Calculated properties

According to HSE06 hybrid DFT, rhombohedral Ag₂ScNaCl₆ (R3) has a cell volume per atom of 24.6 Å^3/atom.
At the GAM level, trigonal TlAg₂NaSe₂ (P3̄m1) shows a cell volume per atom of 28.2 Å^3/atom.
According to DFT (PBEsol), monoclinic caesium diuranate (C2/m) ((001) in-plane biaxial strain of +2.25%) has a cell volume per atom of 20.0 Å^3/atom.
According to PBEsol+D3(BJ), monoclinic C₆H₂Cl₂O₄ (P2₁/c) has a cell volume per atom of 11.1 Å^3/atom. Measurements on C6H2Cl2O4 (P21/c) find a volume of 12.31 Å³/atom (100 K, diffraction).
According to DFT (PBEsol), tetragonal HgSn₂SeTe₂ (I4/mmm) has a cell volume per atom of 28.3 Å^3/atom.
According to r²SCAN-L, cubic IrZrLiSi (F4̄3m) has a cell volume per atom of 14.9 Å^3/atom.
At the r2SCAN meta-GGA level, trigonal Al₂Ga₄As₃Sb₃ (P3m1) ((0001) in-plane biaxial strain of +3%) shows a cell volume per atom of 27.1 Å^3/atom.
At the PET-OMAD-S (machine-learned potential) level, trigonal ordered Cd₃BeSe₂.₅Te₁.₅ (P3m1) shows a cell volume per atom of 27.4 Å^3/atom.